Crystal, Space group, System, expt., Theory, Remark, Result
Bi2K2Rb2Zn, R-3m, -, -, PBE0, -, calculated minimum direct band gap 1.712 eV
Mg2Sn4CN, P-3m1, -, -, HSE06, -, calculated Eg 0.00 eV
Ni2Si2TiZr, P-4m2, -, -, vdW-DF-cx, doubtful, conduction-band effective mass 0.75 m0
Al3Ga3InP7, R3m, -, -, HSE03+SOC, -, calculated Eg 1.68 eV
Cs2AgBiCl6, P4/mmm, P4/mmm order with 67% unlike pairs, "Cs2AgBiCl6 (cubic double perovskite, Fm-3m): band gap 2.77 eV (powder, optical absorption)", HSE12s, -, calculated Eg 1.39 eV
S2Sb3Te, P-3m1, -, -, HSE06+D3(BJ), doubtful: it includes the strain energy of another functional's geometry, E_f -0.17 eV/atom
Ca2O8SnTi2, C2/m, -3% uniaxial strain along [001], -, LDA, -, calculated minimum direct band gap 3.144 eV
Ag2MgSiSeTe3, Cm, -, -, r²SCAN, -, mean atomic volume 29.6 Å^3/atom
BaBiCsHg, F-43m, -, -, PET-MAD-S 1.6 (machine-learned potential), without LO-TO splitting, highest Γ-point phonon frequency 79 1/cm
CoPt, R-3m, at 10 GPa, CoPt (P4/mmm) at ambient pressure: volume 13.34 Å³/atom (diffraction), PBEsol, -, mean atomic volume 12.6 Å^3/atom
AgAu2CoIn2, R3m, -, -, PET-OMat-S (machine-learned potential), without LO-TO splitting, highest Γ-point phonon frequency 160 1/cm
O6SnSrTe, P312, -, -, r²SCAN, -, C13 53.93 GPa; C33 106.0 GPa; C44 42.53 GPa; Voigt-Reuss-Hill Poisson ratio ν_VRH 0.292; aggregate compressional wave velocity VP 5.525 km/s; aggregate shear-wave velocity VS 2.996 km/s
Ba2SrCaP2O, Cmme, -, -, MS-PBEl, -, E_f -1.65 eV/atom
CsSe2Ti, C2/c, -, -, r²SCAN, doubtful, conduction-band effective mass 1.82 m0
Cs2Se5, C2/m, on the lattice of Cs2Te5, -, HSE06, -, calculated Eg 1.04 eV
GeHfNSc6, F-43m, -, -, PET-OMat-S (machine-learned potential), -, aggregate compressional wave velocity VP 4.674 km/s; aggregate shear-wave velocity VS 2.554 km/s; elastic Debye temperature θD 311.9 K